First-principles data

| Crystal | Space group | Theory | Static permittivity | observed |
|---|---|---|---|---|
| ScGaO3 | Pna2_1 | r2SCAN+rVV10 | 14 | - |
| Ag2CuAsS4 | Pmn2_1 | r²SCAN | 12 | - |
| RaSrDy4O8 | Pmc2_1 | PBE0 | 21 | - |
| MgInGaO4 | R3m | r2SCANh | 9 | - |
| Hf3SnO8 | P1 | r2SCANh | 17 | Hf3SnO8 (alloy, Pbcn): static permittivity = 13 (dielectric measurement) |
| Ba2GeAs2 | P2_1/c | r²SCAN | 17 | - |
| chalcopyrite AgInS2 | I-42d | r2SCANh | 9 | - |
| BaZn2O3 | Cmc2_1 | r2SCANh | 12 | - |